r²SCAN gives tetragonal ordered BaZr<sub>0.5</sub>Ti<sub>0.5</sub>O<sub>3</sub> (P4/mmm, No. 123) (input structure in space group P4/mmm) a formation energy of -3.54 eV per atom.

BLYP gives monoclinic ordered NbAs<sub>0.25</sub>P<sub>0.75</sub> (C2, No. 5) (+3% strain along the [010] axis, no transverse cell relaxation) (remark: doubtful) a density of states within about 0.2 eV of the Fermi energy of 0.185 states/eV per atom.

PBE gives beta-germanium(IV) nitride (P6<sub>3</sub>/m, No. 176) (+1% (0001) biaxial strain, out-of-plane dimension fixed) a calculated direct gap E<sub>g</sub>,dir of 1.896 eV.

MACE-MPA-0+D3(BJ) (machine-learned potential) gives rhombohedral Cs<sub>2</sub>CdS<sub>2</sub>O<sub>6</sub> (R-3m, No. 166) (under an applied pressure of 3 GPa) a V/N of 17.0 Å^3/atom.

PBE gives cubic BiSn (Fm-3m, No. 225) (remark: without LO-TO splitting) a maximum zone-center phonon frequency (no LO-TO splitting) of 74 cm⁻¹.

LDA predicts that tetragonal Hf<sub>2</sub>CS<sub>2</sub> (I4/mmm, No. 139) has a formation energy of -0.89 eV per atom.

LDA predicts that PdNi (R-3m) (started as CuPt type) (remark: doubtful: it includes the strain energy of another functional's geometry) has a formation energy of 0.14 eV per atom.

rigid-ion Morse (force field) gives orthorhombic SnGe<sub>2</sub>O<sub>6</sub> (C222, No. 21) a V/N of 19.2 Å^3/atom.

PBEsol predicts that trigonal ScAl<sub>3</sub>O<sub>6</sub> (P-3m1, No. 164) has a crystal density of 3.785 g/cm³, a mean nearest-neighbour distance of 1.893 Å, a lattice parameter along the a axis of 3.116 Å, a c of 11.58 Å and a mean first-shell distance at the Al site of 1.908 Å.

PBEsol gives monoclinic ordered Hf<sub>0.5</sub>Ti<sub>0.5</sub>VN<sub>2</sub> (P2/m, No. 10) (biaxially strained by +1% in the (001) plane) a density of states within about 0.2 eV of the Fermi energy of 0.526 states/eV per atom, a strain energy E<sub>s</sub> of 3.029 meV atom⁻¹ and an average in-plane stress (σ<sub>xx</sub> + σ<sub>yy</sub>)/2 (tensile > 0) of 5.183 GPa.

PET-OMat-S (machine-learned potential) gives SnGeSe2 (R-3m) (+3.6% uniaxial strain along [11-20]) a V/N of 25.5 Å^3/atom.

PBEsol gives rhombohedral Zr<sub>4</sub>WC<sub>5</sub> (R-3m, No. 166) (uniaxial strain ε = -1.5% along [0001]) a V/N of 12.1 Å^3/atom.

PBE+U predicts that Ba₂SmFe₃O₇ (Fmm2, no. 42) has a lattice parameter along the a axis of 7.841 Å, a lattice parameter b of 8.119 Å and a c of 23.73 Å.

SevenNet-l3i5 (machine-learned potential) gives orthorhombic TiPtSi<sub>2</sub> (Pmn2<sub>1</sub>, No. 31) a V/N of 14.8 Å^3/atom.

PW91 predicts that a 2D sheet of GeSSe (+1.2% in-plane uniaxial strain perpendicular to the shortest lattice vector) (remark: doubtful) has a valence band maximum below the vacuum level of 5.73 eV.

PBEsol predicts that trigonal Mg<sub>3</sub>S<sub>2</sub>Se (P3m1, No. 156) has a static dielectric constant κ of 7.0.

SevenNet-l3i5 (machine-learned potential) gives LaScTa₂O₈ (P2, no. 3) a G<sub>VRH</sub> of 46.93 GPa, a Young's modulus E in the Hill approximation of 126.2 GPa, a Hill-averaged Poisson ratio of 0.345, a polycrystalline P-wave velocity of 5.289 km s⁻¹, a shear sound speed (polycrystalline) of 2.573 km s⁻¹ and a θ<sub>D</sub>^el of 364.6 K.

PBEsol predicts that orthorhombic Cu<sub>2</sub>HOI (Pnma, No. 62) has a crystal density of 5.244 g/cm³, a mean nearest-neighbour distance of 1.726 Å, a lattice parameter along the a axis of 10.69 Å, a lattice parameter b of 4.956 Å, a c of 6.477 Å and an average nearest-neighbor distance at the 2-coordinate Cu site of 2.110 Å.

PBEsol gives PbNbO3 (Pm-3m) (on the lattice of PbTiO3) a density of states within about 0.2 eV of the Fermi energy of 0.362 states/eV per atom.

PBEsol predicts that TaGe2 (P6222) (+1.5% biaxial strain in the (0001) plane) has a density of states within about 0.2 eV of the Fermi energy of 0.371 states/eV per atom, a strain energy E<sub>s</sub> of 7.609 meV atom⁻¹ and an average in-plane stress (σ<sub>xx</sub> + σ<sub>yy</sub>)/2 (tensile > 0) of 5.105 GPa.

PBE gives monoclinic GeC<sub>2</sub>O<sub>6</sub> (C2, No. 5) a V/N of 9.3 Å^3/atom.

PBE+U gives tetragonal Eu<sub>4</sub>PrGeSi<sub>2</sub> (I4/mcm, No. 140) a lattice parameter along the a axis of 7.919 Å and a c of 15.29 Å.

HSE06 gives anatase TiO2 (I41/amd) (at 4 GPa) a calculated energy gap of 3.58 eV. In the lab, TiO2 (anatase, I41/amd) at ambient pressure shows a band gap of 3.14 eV (powder, single-beam photoacoustic spectroscopy).

TPSS predicts that monoclinic Hf<sub>6</sub>CN<sub>5</sub> (C2/m, No. 12) (uniaxial strain ε = +1.6% along [100]) has a calculated energy gap of 0.00 eV.

PBE0@PBE predicts that a sheet of SrPbPI (remark: doubtful) has an electron affinity (EA) of 4.43 eV.

HSE06 predicts that monoclinic manganese phosphorus trisulfide (C2/m, No. 12) (biaxially strained by +2.4% in the (001) plane) has a calculated energy gap of 2.83 eV. Measurements on unstrained MnPS3 (C2/m) find a band gap of 3.0 eV.

r²SCAN gives orthorhombic NbTi<sub>3</sub>O<sub>8</sub> (Pmm2, No. 25) (biaxially strained by +1.5% in the (100) plane) a density of states within about 0.4 eV of the Fermi energy of 0.491 states/eV per atom, a strain energy E<sub>s</sub> of 4.882 meV atom⁻¹ and an average in-plane stress (σ<sub>xx</sub> + σ<sub>yy</sub>)/2 (tensile > 0) of 3.119 GPa.

PBE gives tetragonal ordered Mg<sub>0.5</sub>Cd<sub>0.5</sub>Te (P-4m2, No. 115) (-2.4% strain along the [001] axis, no transverse cell relaxation) a lowest zone-center optical phonon frequency (negative if imaginary) of 41.74 cm⁻¹.

PBE+U predicts that tetragonal SrAl<sub>2</sub>TiO<sub>6</sub> (I-42m, No. 121) has a calculated energy gap of 1.92 eV.

PET-OMat-S (machine-learned potential) gives tetragonal SnAs<sub>2</sub>Se<sub>4</sub> (I-4m2, No. 119) a V/N of 25.0 Å^3/atom.

MACE-MPA-0 (machine-learned potential) predicts that trigonal CoNi<sub>3</sub>Cu<sub>2</sub>Sn<sub>6</sub> (P-3m1, No. 164) has a V/N of 18.0 Å^3/atom.

SevenNet-0 (machine-learned potential) gives CaSbBr (Fmmm) a V/N of 30.3 Å^3/atom.